Calculated properties

formula & space group & system & functional & remark & result & experimental value \\
\hline
CoGeNi$_3$Si$_3$ & No. 6 & -1% biaxial strain in the (001) plane & PBEsol & - & cell length a 5.145 angstrom; b-axis lattice constant 3.226 angstrom; c-axis lattice parameter 5.745 angstrom; mass density 6.825 g/cm^3; avg. NN distance r$_{NN}$ 2.267 angstrom; distance from germanium to the closest atom in its first coordination shell 2.303 angstrom & - \\
HfN$_3$NbTi & No. 156 & -1.6% biaxial strain in the (0001) plane & optB88-vdW & - & density of electronic states g(E) within roughly 0.2 eV on either side of the Fermi level 0.413 states/eV per atom; E(ε) − E(0) 7.514 meV atom⁻¹; mean in-plane stress σ$_∥$ (positive = tensile) -6.819 GPa & - \\
TiVGa5 & Pmc21 & - & TPSS & - & density of electronic states g(E) within roughly 0.4 eV on either side of the Fermi level 0.490 states/eV per atom & - \\
ferroelectric lithium metatantalate & - & - & PET-OMAD-S+D3(BJ) (machine-learned potential) & - & volume per atom 10.2 Å³/atom & volume = 10.56 Å³/atom (diffraction) \\
WSe$_2$ (tungsten(IV) selenide) & - & 2D form & PBE & doubtful & vacuum work function 4.91 eV & - \\
HfTiN2 & P-6m2 & - & PBEsol & - & cell length a 3.035 angstrom; c-axis lattice parameter 5.235 angstrom; mass density 10.12 g/cm^3; avg. NN distance r$_{NN}$ 2.171 angstrom & - \\
ScInN2 & R-3m & - & LDA & - & volume per atom 11.5 Å³/atom & - \\
N$_8$Si$_3$Zr$_3$ & No. 5 & - & PBEsol & - & volume per atom 11.8 Å³/atom & - \\
GeSi$_{11}$ & No. 8 & +2.4% biaxial strain in the (001) plane & PBE & doubtful: the gap is so narrow that the bands may be inverted & m$_e$* 0.28 m0 & - \\
rock-salt ScN & Fm-3m & -2.25% biaxial strain in the (001) plane & PBEsol & - & volume per atom 10.8 Å³/atom & unstrained ScN (Fm-3m): volume = 11.46 Å³/atom (diffraction) \\
Sc2Y2AlN5 & R3m & at 5 GPa & r²SCAN & - & calculated minimum direct energy gap 1.437 eV & - \\
PdTe$_2$ (palladium ditelluride) & No. 164 & +3.6% biaxial strain in the (0001) plane & PBEsol & without LO-TO splitting & highest-frequency Γ mode without LO–TO splitting 168 cm⁻¹ & - \\
ordered MgSe$_{0.2}$Te$_{0.8}$ & No. 82 & - & PBEsol & - & mass density 3.712 g/cm^3; avg. NN distance r$_{NN}$ 2.685 angstrom; cell length a 10.02 angstrom; c-axis lattice parameter 6.337 angstrom; avg. NN distance at the Mg site (4 neighbors) 2.746 angstrom & - \\
CdGa$_2$GeN$_4$ & No. 82 & -0.75% biaxial strain in the (001) plane & WC & - & m$_e$* 0.13 m0 & - \\
NaOTl & No. 186 & +0.5% biaxial strain in the (0001) plane & LDA & - & calculated energy gap 0.83 eV & - \\
CSW & No. 12 & - & PBE & - & calculated energy gap 0.00 eV & - \\
AlGaInP$_3$ & No. 156 & +2% biaxial strain in the (0001) plane & PBEsol & - & volume per atom 22.6 Å³/atom & - \\
chalcopyrite CuAlS2 & I-42d & +1% uniaxial strain along [001] & PET-OMat-S+D3(BJ) (machine-learned potential) & - & volume per atom 18.1 Å³/atom & unstrained CuAlS2 (I-42d): volume = 18.38 Å³/atom (diffraction) \\
Al$_3$C$_4$Zr$_2$ & No. 194 & +4.5% shear strain between [0001] and [11-20] & PET-MAD-S 1.6 (machine-learned potential) & - & E(ε) − E(0) 12.31 meV atom⁻¹; shear stress τ 7.262 GPa & - \\
HfNW & No. 8 & - & PET-MAD-S 1.6 (machine-learned potential) & - & volume per atom 13.4 Å³/atom & - \\
Ta2NbN3 & P-6 & - & r²SCAN & - & volume per atom 11.4 Å³/atom & - \\
wurtzite LiF & P63mc & -2% biaxial strain in the (0001) plane & GW (G0W0@PBE) & - & calculated energy gap 12.23 eV & unstrained LiF (Fm-3m): band gap = 13.7 eV (single crystal, optical absorption) \\
AlGaPSb & No. 24 & - & SevenNet-0+D3(BJ) (machine-learned potential) & - & lowest zone-center optical phonon frequency (negative if imaginary) 82.43 cm⁻¹ & - \\
CNTaZr & No. 123 & - & WC & - & density of electronic states g(E) within roughly 0.2 eV on either side of the Fermi level 0.322 states/eV per atom; Fermi-surface average of v$_F$ 8.859 10⁵ m/s & - \\